Simulation summary

HSE06 run on cubic perovskite lead(II) titanate finished: calculated minimum direct energy gap = 2.736 eV
PBEsol run on TiTa2NbCo8 (R3m), +0.8% uniaxial strain along [0001] finished: net magnetization = 0.1 μ_B/atom
r²SCAN run on NbSi3C4 (P3m1) finished: ΔHf = -0.1 eV/atom
r²SCAN run on In7P5As2 (C2), C2 ordering, 52% unlike pairs finished: energy per atom referenced to the C2-ordered phase with 48% unlike pairs = -0.356 meV per atom
PBEsol run on Mg4SeTe3 (P-4m2) finished: cell volume per atom = 31 Å³ per atom
r²SCAN run on LiPdGa2 (P4/mmm), P4/mmm order with 67% unlike pairs finished: near-Fermi-level density of states (DOS, window half-width ≈ 0.4 eV) = 0.317 states/eV per atom, energy relative to the ordered Fm-3m structure = 83.20 meV per atom
PET-OMat-S (machine-learned potential) run on V2MnCoAs2 (R3m), (11-20)-plane biaxial strain: -3% finished: strain energy per atom = 25.56 meV per atom, average of the two in-plane principal stresses (tension taken as positive) = -10.28 GPa
r²SCAN run on ThSbTe (P4/nmm) finished: near-Fermi-level density of states (DOS, window half-width ≈ 0.2 eV) = 0.441 states/eV per atom
r²SCAN run on Nb2MoSi6 (C222) finished: ΔHf = -0.5 eV/atom
LDA run on iron monoaluminide (Pm-3m) finished: cell volume per atom = 11 Å³ per atom; vs experimental value: volume 12.32 Å³/atom (diffraction)
PBE run on W5GeSi9 (Fmm2) finished: largest Si–ligand distance in the first coordination shell = 2.683 Å
PBE+U run on CdCoGaO4 (Pnma) finished: ΔHf = -1.6 eV/atom